{"compound": "lead zirconium oxide (PbZr₂O₆)", "space_group": "P3̄1m", "method": "B3LYP", "remark": "without LO-TO splitting", "ω_max(Γ) [cm^-1]": 647}
{"compound": "NaBa₄Al₂B₈O₁₈Br₃", "space_group": "P4₂nm", "method": "r2SCAN0", "remark": "without LO-TO splitting", "ω_max(Γ) [cm^-1]": 1488}
{"compound": "barium vanadium oxide (Ba₂V₂O₇)", "space_group": "P1̄", "method": "r2SCANh", "remark": "without LO-TO splitting", "ω_max(Γ) [cm^-1]": 955}
{"compound": "BaY2(TeO3)4", "space_group": "P-1", "method": "r2SCANh", "remark": "without LO-TO splitting", "ω_max(Γ) [cm^-1]": 830}
{"compound": "magnesium cadmium zinc telluride (MgCdZn₂Te₄)", "space_group": "I4̄2m", "method": "HSEsol", "remark": "without LO-TO splitting", "ω_max(Γ) [cm^-1]": 272}
{"compound": "lanthanum gallium telluride (LaGaTe₂)", "space_group": "R3̄m", "method": "r2SCANh", "remark": "without LO-TO splitting", "ω_max(Γ) [cm^-1]": 145}
{"compound": "orthorhombic perovskite ScAlO₃", "method": "DFT (r2SCAN)", "remark": "without LO-TO splitting", "ω_max(Γ) [cm^-1]": 728}
{"compound": "ZrNF", "space_group": "P2₁/c", "method": "DFT (r2SCAN)", "remark": "without LO-TO splitting", "ω_max(Γ) [cm^-1]": 810}
{"compound": "BiGaTeO₆", "space_group": "P3̄1c", "method": "DFT (r2SCAN)", "remark": "without LO-TO splitting", "ω_max(Γ) [cm^-1]": 721}
{"compound": "Nd2O3", "space_group": "Ia-3", "method": "r2SCANh", "remark": "without LO-TO splitting", "ω_max(Γ) [cm^-1]": 555, "experiment": "highest zone-centre phonon 539 cm⁻¹ (powder, Raman)"}
{"compound": "Y₂Ge₂O₇", "space_group": "P2₁/c", "method": "DFT (r2SCAN)", "remark": "without LO-TO splitting", "ω_max(Γ) [cm^-1]": 992}
{"compound": "KSi₂N₃", "space_group": "Cmc2₁", "method": "DFT (r2SCAN)", "remark": "without LO-TO splitting", "ω_max(Γ) [cm^-1]": 1150}
{"compound": "SrFeSbO₅", "space_group": "Pbam", "method": "r2SCAN+U", "remark": "without LO-TO splitting", "ω_max(Γ) [cm^-1]": 708}
{"compound": "bixbyite In₂O₃", "method": "DFT (r2SCAN)", "remark": "without LO-TO splitting", "ω_max(Γ) [cm^-1]": 619, "experiment": "highest zone-centre phonon 636 cm⁻¹ (at 10 K, by Raman spectroscopy, on a single crystal)"}
{"compound": "scheelite-type AgReO₄", "method": "DFT (r2SCAN)", "remark": "without LO-TO splitting", "ω_max(Γ) [cm^-1]": 953, "experiment": "highest zone-centre phonon 943 cm⁻¹ (powder, Raman)"}
{"compound": "barium indium oxide (Ba₃In₄O₉)", "space_group": "R32", "method": "r2SCAN0", "remark": "without LO-TO splitting", "ω_max(Γ) [cm^-1]": 714}